C5H7NO5S (P21/c): theory against experiment

Volume
- calculated, r²SCAN+rVV10: 9.21 Å³/atom
- expt.: 10.17 Å³/atom (100 K, diffraction)